Simulation summary

Formula  Space group  System  measured  Theory  Remark  Result
CdAlSbSe(11-20) surface  No. 160  t_film = 19.5 Å  -  PBEsol  -  E_vac − E_VBM 5.08 eV
V2WMoS8  P-6m2  neutral Mo-on-V antisite, 36-atom cell, from the pure elements  -  PBEsol  doubtful: it includes the strain energy of another functional's geometry  defect formation enthalpy ΔH_f 0.25 eV
PdAu2In  I-4m2  -  -  PET-OMAD-S (machine-learned potential)  without LO-TO splitting  ω_max(Γ) 159 cm⁻¹
H2MnP2O7  C2/c  -  -  LDA+U  -  maximum local spin moment 4.644 Bohr magnetons
W6PtNi  No. 123  neutral Pt on the W site (next to 4 Ni and 8 W), 32-site supercell, all Δμ = 0 relative to the elemental phases  -  HSE06  doubtful: it includes the strain energy of another functional's geometry  defect formation enthalpy ΔH_f -1.14 eV
Cs2TlSb(010) surface  No. 11  t_film = 4.7 Å  -  r2SCAN  -  surface energy γ 0.18 J/m²
LaPtAs  -  (110) film, about 7 Å thick (on the ordered crystal's own axes), with Gd for the outermost La  -  PBEsol  -  maximum local spin moment 6.918 Bohr magnetons
Y3PSb2(100) surface  No. 139  t_film = 8.4 Å  -  HLE17  -  density of electronic states g(E) within roughly 0.2 eV on either side of the Fermi level 0.168 states/eV per atom
BaNiO3  P63mc  Ru substituting for Ni, 1 in 6  -  HSE06  doubtful  calculated largest gap near E_F 1.165 eV
Sn2PtS6  C2/m  sheet, 2 layers  -  rev-vdW-DF2  -  orientationally averaged effective hole mass (harmonic average) 1.105 mₑ
KGeTe3  P-1  Ba substituting for K, 1 in 6  -  HSE06  -  calculated largest gap near E_F 1.104 eV; calculated E_LUMO − E_HOMO 0.000 eV
VW8Mo4(10-11) surface  No. 166  t_film = 11.4 Å  -  PBEsol  -  density of electronic states g(E) within roughly 0.2 eV on either side of the Fermi level 0.728 states/eV per atom
CaZnO2  No. 62  -  -  LDA  doubtful  orientationally averaged effective hole mass (harmonic average) 1.345 mₑ
ordered K1.25Li0.75O  No. 215  -  -  PBEsol  -  average ε_∞ 3.285; long-wavelength refractive index n_∞ averaged over polarisation directions 1.813; n_e − n_o 0.000
KNaSn2Cl6  No. 146  neutral Sn vacancy (3-fold site), 30-site supercell, all Δμ = 0 relative to the elemental phases  -  PBEsol  -  defect formation enthalpy ΔH_f 1.32 eV
ordered Hf2.5Zr0.5Cu5  No. 107  -  -  MACE-MPA-0 (machine-learned potential)  -  heat of formation -0.12 eV/atom
TiSi  No. 65  neutral Ti vacancy, supercell size: 32 atoms, chemical potential limit: Ti-rich  -  vdW-DF-cx  doubtful: it includes the strain energy of another functional's geometry  defect formation enthalpy ΔH_f 1.64 eV
RuSn3Pb5  No. 38  -  -  PBEsol  -  aggregate shear-wave velocity V_S 1.124 km s⁻¹; Debye temperature from elastic constants 126.7 K
Ge4Si  C2/m  (100) surface, 5.7 Å film, hydrogen-capped  -  PBEsol  -  E_vac − E_VBM 4.93 eV
BiSb5Te8  No. 71  -  -  HSE06  -  volume 33.5 Å³/atom
ZnSn2  No. 225  neutral interstitial H, 24-site supercell  -  vdW-DF3-opt1  doubtful  density of electronic states g(E) within roughly 0.4 eV on either side of the Fermi level 0.396 states/eV per atom
chalcopyrite AgInTe2  -  -  bulk modulus 34.01 GPa (powder)  r2SCAN  -  bulk elastic modulus 42 GPa
NaNiAsO4  No. 148  O-site Cl (3-fold site), site fraction 1/24  -  HSE06  doubtful: the cell isn't fully relaxed  calculated largest gap near E_F 1.936 eV; calculated E_LUMO − E_HOMO 1.936 eV; M_tot per cell 11 Bohr magnetons; maximum local spin moment 1.759 Bohr magnetons
Na5InS4(100) surface  No. 11  t_film = 13.4 Å  -  HSE06  -  calculated electronic band gap 2.85 eV
TaGe2  No. 153  Ge-site Zn, site fraction 1/18  -  r2SCAN  -  a-axis lattice constant 4.957 Å; length of lattice vector c 6.759 Å; average bond length at the dopant site (10 nearest neighbors) 2.773 Å; change in cell volume per atom -0.263 %
FeNi5Ga2  I4/mmm  (100) surface, 3.7 Å film  -  r2SCAN  -  surface energy γ 1.81 J/m²
Cs2AgF5  No. 123  -  -  PBEsol+SOC  doubtful: the cells may be in different spin or electronic states, so their differences needn't come from the stated change  calculated largest gap near E_F 3.578 eV; calculated E_LUMO − E_HOMO 0.000 eV
zinc-blende BP(110) surface  No. 216  t_film = 9.6 Å  -  HSE06  -  conduction band minimum below the vacuum level 4.84 eV
AgBO2  C2/c  (001) surface, 3.8 Å film  -  MACE-MPA-0 (machine-learned potential)  -  surface energy γ 0.41 J/m²
ErH3O3  P63/m  -  formation enthalpy -1425 kJ/mol (D0_19 type, 298 K)  PBEsol  not the ground state  heat of formation -1.92 eV/atom
Chevrel-phase SrMo6Se8  -  Mo-site W, site fraction 1/12  -  r2SCAN  -  density of electronic states g(E) within roughly 0.4 eV on either side of the Fermi level 0.377 states/eV per atom
KCuS(001) surface  No. 62  t_film = 12.4 Å  -  PBEsol+D3  doubtful: it includes the strain energy of another functional's geometry  surface energy γ 0.52 J/m²